Simulation summary

CuIn [P3m1, #156]
functional: r²SCAN+D3(BJ)
remark: doubtful: it includes the strain energy of another functional's geometry
formation energy: 0.25 eV per atom

AgZr₂ [Fmmm, #69]
functional: LDA
density of states within about 0.4 eV of the Fermi level: 0.717 states/eV per atom

NiAs-type NbS
functional: WC
density of states within about 0.2 eV of the Fermi level: 1.054 states/eV per atom
mean Fermi velocity: 3.139 10⁵ m/s
energy relative to the P-6m2 structure: 359.3 meV/atom

YScAlN₃ [P3m1, #156], (101̄0)-plane biaxial strain: -0.8%
functional: GGA-PBEsol
remark: doubtful: the gap is so narrow that the bands may be inverted
mean electron effective mass: 0.26 electron masses

NbCoTe₂, atomically thin sheet, -2% in-plane biaxial strain
functional: r²SCAN
calculated band gap: 0.00 eV

Ag₃Cu₃Sn₂ [Pmm2, #25], (001)-plane biaxial strain: -1%
functional: GGA-PBE
density of states within about 0.2 eV of the Fermi level: 0.270 states/eV per atom

zinc-blende MgSe
functional: LDA
remark: without LO-TO splitting
highest zone-center phonon frequency: 279 cm⁻¹

MnFeTe2 [P-3m1], +1% uniaxial strain along [0001]
functional: GGA-PBE
lattice constant a: 4.131 Å
lattice constant c: 5.379 Å
density: 7.644 g/cm³
mean distance to the nearest neighbour: 2.674 Å
shortest distance from Te to its first shell of neighbours: 2.669 Å
longest distance from Te to its first shell of neighbours: 2.813 Å

ReCoP [Pnma], +1.12% shear strain between [010] and [100]
functional: GGA-PBE
mean distance to the nearest neighbour: 2.221 Å
shortest distance from P to its first shell of neighbours: 2.164 Å
longest distance from P to its first shell of neighbours: 2.672 Å

Sr₂VSnS₆ [P3̄m1, #164], at 4.5 gigapascals
functional: GGA-PBE
net magnetic moment: 0.10 μB per atom

Fe6Al2C [P4/mmm]
functional: GGA-PBEsol
density of states within about 0.2 eV of the Fermi level: 0.847 states/eV per atom
spin polarisation near the Fermi level: -49.09 %
largest spin moment on one atom: 2.197 μB

double perovskite Ba₂LuNbO₆
functional: PBE0@PBE
calculated band gap: 5.53 eV

MnPtP [F4̄3m, #216]
functional: PET-OMat-S (machine-learned potential)
formation energy: -0.28 eV per atom

InScN2 [P3m1], +2% uniaxial strain along [1-100], other dimensions held
functional: GGA-PBEsol
lowest optical phonon at the zone centre (negative if imaginary): 123.0 cm⁻¹
mean electronic relative permittivity: 7.065

NiAs-type BaO, (0001)-plane biaxial strain: +1%
functional: PBE+D3(BJ)
energy relative to the unstrained cell: 1.931 meV/atom
mean in-plane stress, positive in tension: 1.560 GPa

ordered Sb₂Se₁.₅Te₁.₅, atomically thin sheet, +1.5% in-plane biaxial strain
functional: LAK
remark: doubtful
electron affinity: 4.17 eV

CuGaO₂ [R3m, #160]
functional: LDA
volume: 11.4 Å³ per atom
experimental value: CuGaO2 (R-3m): volume = 11.32 Å³/atom (diffraction)

PbHgSe₂ [Cm, #8]
functional: r²SCAN+rVV10
mean electron effective mass: 0.52 electron masses

ordered CuIn₀.₅Al₀.₅O₂ [C2/m, #12]
functional: PBE+U
remark: doubtful
hole mass (harmonic mean over directions): 2.708 m_e

CoCu [P6₃/mmc, #194], (0001)-plane biaxial strain: +0.5%
functional: GGA-PBEsol
net magnetic moment: 0.77 μB per atom

zinc-blende ZnS [F4̄3m, #216]
functional: PET-MAD-S 1.6 (machine-learned potential)
volume: 19.6 Å³ per atom
experimental value: volume = 19.84 Å³/atom (diffraction)

IrMn [Pm3̄m, #221]
functional: BLYP
calculated band gap: 0.00 eV

Ge₅Si₇ [P3m1, #156], uniaxial strain ∥ [11̄00]: +2%, transverse dimensions constant
functional: GFN1-xTB (tight binding)
energy relative to the unstrained cell: 3.788 meV/atom
uniaxial stress, positive in tension: 2.590 GPa

CoAgCu₂ [P2/m, #10]
functional: GGA-PBE
calculated band gap: 0.00 eV